Calculated properties

When ScGaAl2N4 [Cmmm] (-1% biaxial strain in the (100) plane) is calculated with r2SCAN, the V/N is 9.3 Å³ per atom.

We ran HISS on La2AgIn3 [P3m1] (at 4.5 GPa) and found that its V/N is 26.0 Å³ per atom.

When FeB-type HfSi [Pnma] is calculated with r2SCAN, the V/N is 16.9 Å³ per atom. Experimentally, HfSi (Pnma) has a volume of 16.97 Å³/atom (diffraction).

We ran HSE06+D3 on Rb2HfI6 [R-3] and found that its V/N is 44.2 Å³ per atom.

We ran r2SCAN+SOC on Ge4Si3C [Pm] and found that its V/N is 18.7 Å³ per atom.

We ran PET-OMat-S (machine-learned potential) on Y2Ni2Ga [Immm] (-0.75% biaxial strain in the (001) plane) and found that its V/N is 18.5 Å³ per atom.

We ran r2SCAN+SOC on Ta6O [C2/m] (+2.4% biaxial strain in the (001) plane) and found that its V/N is 16.7 Å³ per atom.

We ran PET-MAD-S 1.6 (machine-learned potential) on ScAlN2 [P-4m2] and found that its V/N is 12.4 Å³ per atom.

We ran r2SCAN on Cd4HgSSe4 [R3m] (-0.8% biaxial strain in the (0001) plane) and found that its V/N is 28.0 Å³ per atom.

When GaAl5P5As [Cm] (+2% biaxial strain in the (001) plane) is calculated with PBEsol, the V/N is 21.4 Å³ per atom.

We ran r2SCAN on Na2BF5 [I41/amd] and found that its V/N is 13.2 Å³ per atom.

We ran r2SCAN-L on Hf2SiGeO8 [I-4m2] and found that its V/N is 11.2 Å³ per atom.

We ran PBEsol on SbInO3 [R3c] and found that its V/N is 15.0 Å³ per atom.

When Hf2ZrGeO8 [C222] is calculated with SevenNet-l3i5+D3(BJ) (machine-learned potential), the V/N is 13.3 Å³ per atom.

When VTaC [R3m] is calculated with PBEsol, the V/N is 12.3 Å³ per atom.

We ran PBEsol on Fr2PI3Br2 [Cm] and found that its V/N is 44.2 Å³ per atom.

We ran PBEsol on Ti3RuPt2Fe3Al3 [Imm2] and found that its V/N is 13.2 Å³ per atom.

When BaMg5P4 [P-3m1] is calculated with r2SCAN, the V/N is 22.2 Å³ per atom.

We ran PET-OMAD-S (machine-learned potential) on SrMg2As2 [P-3m1] (+4.5% uniaxial strain along [0001]) and found that its V/N is 25.3 Å³ per atom.

When CdTa3B8 [P6/mmm] is calculated with r2SCAN+SOC, the V/N is 10.5 Å³ per atom.

When TaGe [Fdd2] is calculated with r2SCAN+SOC, the V/N is 17.8 Å³ per atom.

When ordered Al0.25In0.75P [Pm-3m] is calculated with r2SCAN, the V/N is 19.7 Å³ per atom.

When NbTaC2 [R-3m] is calculated with r2SCAN-L, the V/N is 11.3 Å³ per atom.

We ran r2SCAN+D3(BJ)-ATM on ScAsO3 [R3m] and found that its V/N is 14.4 Å³ per atom.

We ran PBEsol on Li2HgSnSeTe3 [Cm] and found that its V/N is 30.2 Å³ per atom.

We ran r2SCAN on TiRu3 [Pm-3m] and found that its V/N is 14.0 Å³ per atom.

When Bi4Sb2S3 [P-3m1] is calculated with PET-MAD-S 1.6+D3(BJ) (machine-learned potential), the V/N is 28.0 Å³ per atom.

When pyrite-type platinum diphosphide is calculated with PBEsol, the V/N is 15.4 Å³ per atom. In experiments on it, the volume is 15.40 Å³/atom (diffraction).

We ran OFR2 on Ag2Pd2SnSb [P4mm] and found that its V/N is 18.5 Å³ per atom.

We ran r2SCAN+SOC on PtAl [P4/nmm] and found that its V/N is 14.7 Å³ per atom.

We ran r2SCAN on PdNiAgIn2 [P3m1] and found that its V/N is 18.1 Å³ per atom.

When Ra2AsI [R-3m] (-2% uniaxial strain along [11-20]) is calculated with PBEsol, the V/N is 43.6 Å³ per atom.